Computed values

rev-vdW-DF2 gives marcasite-type RuSb2 (Pnnm) a shear modulus (Hill average) of 75.08 GPa, a Young's modulus (Hill average) of 183.7 GPa, a Poisson's ratio (Hill average) of 0.224, a longitudinal speed of sound in a polycrystal of 4.984 km/s, a transverse speed of sound in a polycrystal of 2.974 km/s and an elastic Debye temperature of 347.3 K. Measurements on RuSb2 (Pnnm) find a Debye temperature of 359 K (single crystal, calorimetric, specific heat). DFT-PBEsol predicts that metacinnabar (mercury sulfide) (on the lattice of CdS) (remark: doubtful) has a shear modulus (Hill average) of 13.58 GPa, a Young's modulus (Hill average) of 38.22 GPa, an elastic constant C11 of 77.12 GPa, an elastic constant C12 of 63.72 GPa, an elastic constant C44 of 21.72 GPa and a Poisson's ratio (Hill average) of 0.407. When unstrained HgS (cubic, F-43m) is measured, the C12 is 62.2 GPa and the C44 is 26.4 GPa. When unstrained HgS (β, F-43m) is measured, the C11 is 81.3 GPa (300 K). MACE-MPA-0 (machine-learned potential) predicts that La2MnCoSi2 (P-4m2) has a shear modulus (Hill average) of 27.41 GPa, a Young's modulus (Hill average) of 67.40 GPa, an elastic constant C11 of 114.7 GPa, an elastic constant C12 of 26.56 GPa, an elastic constant C13 of 26.07 GPa and an elastic constant C33 of 38.42 GPa. rigid-ion Morse (force field) gives cubic strontium titanate a shear modulus (Hill average) of 96.32 GPa, a Young's modulus (Hill average) of 242.8 GPa, an elastic constant C11 of 255.1 GPa, an elastic constant C12 of 125.9 GPa, an elastic constant C44 of 125.9 GPa and a Poisson's ratio (Hill average) of 0.261. In the lab, it shows a shear modulus of 116.8 GPa, a Young's modulus of 267 GPa, a C11 of 316 GPa (cubic perovskite), a C12 of 102 GPa (single crystal), a C44 of 125 GPa (cubic perovskite, resonant ultrasound spectroscopy) and a Poisson's ratio of 0.24. MACE-MPA-0+D3(BJ) (machine-learned potential) gives ScSi2TaO8 (I-4m2) a shear modulus (Hill average) of 98.73 GPa, a Young's modulus (Hill average) of 256.8 GPa, an elastic constant C11 of 386.0 GPa, an elastic constant C12 of 83.46 GPa, an elastic constant C13 of 137.3 GPa and an elastic constant C33 of 465.8 GPa. non-SCC DFTB (tight binding) predicts that SiC (P-6m2) (remark: doubtful: the cell is unstable against strain in DFT) has a shear modulus (Hill average) of 181.5 GPa, a Young's modulus (Hill average) of 483.6 GPa, a Poisson's ratio (Hill average) of 0.332, a longitudinal speed of sound in a polycrystal of 15.88 km/s, a transverse speed of sound in a polycrystal of 7.963 km/s and an elastic Debye temperature of 1174 K. Measurements on SiC (3C, F-43m) find a Debye temperature of 1200 K (300 K). Measurements on SiC (P63mc) find a longitudinal speed of sound of 12.13 km/s (ceramic, pressureless sintered Enhanced Hexoloy, residual porosity, density 3.156 g/cm3, ultrasonic). Measurements on SiC (phase not stated) find a shear modulus of 190 GPa (typical value), a Young's modulus of 480 GPa, a Poisson's ratio of 0.19 (ceramic, sintered) and a transverse speed of sound of 7.54 km/s (ceramic, armour-grade tile, density 3.152 g/cm3, ultrasonic). PET-MAD-S 1.6 (machine-learned potential) gives CsN6W2 (Fd-3m) a shear modulus (Hill average) of 18.44 GPa, a Young's modulus (Hill average) of 51.98 GPa, an elastic constant C11 of 110.2 GPa, an elastic constant C12 of 88.89 GPa and an elastic constant C44 of 26.64 GPa. MACE-MPA-0 (machine-learned potential) gives CoFe3NiPd (P4mm) a shear modulus (Hill average) of 57.14 GPa, a Young's modulus (Hill average) of 152.5 GPa, an elastic constant C11 of 244.3 GPa, an elastic constant C12 of 59.62 GPa, an elastic constant C13 of 149.2 GPa and an elastic constant C33 of 198.0 GPa.